Computed values

Q: What does DFT-PBEsol give for a neutral vacant W site in triclinic CN2Ta2W [P1] (calculated in a cell of 36 atoms)?
A: The density of states within about 0.4 eV of the Fermi level is 0.238 states/eV per atom.

Q: What does DFT-PBEsol give for neutral interstitial Zr in tetragonal CuHfZr2 [P4/mmm] (calculated in a cell of 32 atoms)?
A: The density of states within about 0.4 eV of the Fermi level is 0.990 states/eV per atom.

Q: What does rVV10 give for an isolated sheet of rhombohedral BrH2Lu [R-3m] (2-layer-thick film)?
A: The electron affinity is 3.3 eV.

Task: estimate the N12 result for Pd substituting for Zn in wurtzite ZnO [P63mc] (1 in 18).
Answer: net spin moment of the cell 2 μB and largest spin moment on one atom 1.123 μB

Q: What does DFT-HSE06 give for the (0001) surface of PtAu8Ag6 [R-3] (11.6 Å film)?
A: The work function is 4.8 eV.

Q: What does DFT-r2SCAN give for Cr2PdTe6 [P-31m]?
A: The density of states within about 0.2 eV of the Fermi level is 0.377 states/eV per atom, the spin polarisation near the Fermi level is 16.23 % and the largest spin moment on one atom is 3.069 μB.

Q: What does r²SCAN+D3(BJ)-ATM give for Mo5S6Se4 [Cm] (remark: doubtful)?
A: The mean electron effective mass is 0.67 m_e.

Task: estimate the r²SCAN+SOC result for the (100) surface of TiIn2 [Cmmm] (8.5 Å film).
Answer: calculated band gap 0.0 eV

Task: estimate the HISS result for YRhZn [P31m].
Answer: density of states within about 0.4 eV of the Fermi level 0.407 states/eV per atom

Task: estimate the DFT-r2SCAN result for orthorhombic GaNiV4(010) surface [Cmmm] (18.6-Å-thick slab).
Answer: mean distance to the nearest neighbour 2.509 Å, distance between the film's outermost nuclei 16.73 Å and shortest distance between two atoms 2.501 Å

Task: estimate the DFT-HSE06 result for a neutral vacant F site in orthorhombic Cl2F2PdRb2 [Pmm2] (calculated in a cell of 28 atoms) (remark: doubtful).
Answer: calculated widest gap near the Fermi level 2.227 eV

Q: What does HISS+SOC give for the (110) surface of wurtzite-derived Mg2SbN3 [Cmc21] (5.1 Å film) (remark: doubtful: it includes the strain energy of another functional's geometry)?
A: The surface energy is 2.0 J/m2.

Q: What does DFT-PBEsol give for a neutral N vacancy (next to 1 Al, 2 Ga and 1 Sc) in Sc2GaAlN4 [Pm] (32-atom cell) (remark: doubtful: the moment doesn't fit the electron count, so bands are partly filled on this k-mesh)?
A: The net spin moment of the cell is 0.556 μB and the largest spin moment on one atom is 0.047 μB.

Q: What does DFT-PBEsol give for the (100) surface of GaMoO4F [P4/nmm] (16.9 Å film)?
A: The electron affinity is 5.0 eV.

Q: What does GAM give for a neutral vacant Fe site in orthorhombic FeSiU [Pnma] (calculated in a cell of 24 atoms) (remark: doubtful)?
A: The density of states within about 0.4 eV of the Fermi level is 1.399 states/eV per atom, the spin polarisation near the Fermi level is 40.75 %, the net spin moment of the cell is 8.982 μB and the largest spin moment on one atom is 2.098 μB.

Task: estimate the DFT-r2SCAN result for a neutral vacant Ti site (3-fold site) in rhombohedral Al2C3Ta2Ti3 [R-3m] (40-atom supercell, referenced to the pure elements).
Answer: formation energy 6.2 eV

Q: What does DFT-PBEsol give for a neutral Pd-on-Ga antisite in tetragonal Cu3GaPd4 [I4/mmm] (32-atom supercell, referenced to the pure elements)?
A: The formation energy is 2.1 eV.

Q: What does PBEsol+DMFT give for a Ga substitutional on Co in orthorhombic AlCoCu6 [Pmmm] (substitution level 1/4)?
A: The largest lasting moment of a d shell in the paramagnet is 1.163 μB and the largest instantaneous moment of a d shell is 1.655 μB.

Task: estimate the PET-OMat-S+D3(BJ) (machine-learned potential) result for roterbärite (BiCuPdSe3) (remark: doubtful: it relaxed to a cell whose proportions differ from the given one's by over 8%).
Answer: volume 22 Å³/atom
As measured, it has a volume of 22.66 Å³/atom (diffraction).

Task: estimate the DFT-HSE06 result for tetragonal GaNiSc2(110) surface [P4/mmm] (9.1-Å-thick slab).
Answer: calculated band gap 0.0 eV

Q: What does PET-OMat-S+D3(BJ) (machine-learned potential) give for monoclinic Ga4In2S3Se2Te [Cm]?
A: The bulk modulus is 23 GPa.

Task: estimate the PET-OMat-S (machine-learned potential) result for a neutral Mn-on-Ge antisite (site 3 of 4) in hexagonal GaGe5Mn6Sc [P-6m2] (39-atom supercell, referenced to the pure elements).
Answer: formation energy 1.5 eV

Q: What does BEEF-vdW give for an I substitutional on Te (next to 1 Bi and 5 Sn) in tetragonal BiSn4Te5 [I4/m] (substitution level 1/15)?
A: The density of states within about 0.4 eV of the Fermi level is 0.460 states/eV per atom.

Q: What does DFT-PBEsol give for monoclinic F4IrO2Rb2(110) surface [C2/m] (5.2-Å-thick slab)?
A: The net magnetic moment is 0.1 μB/atom.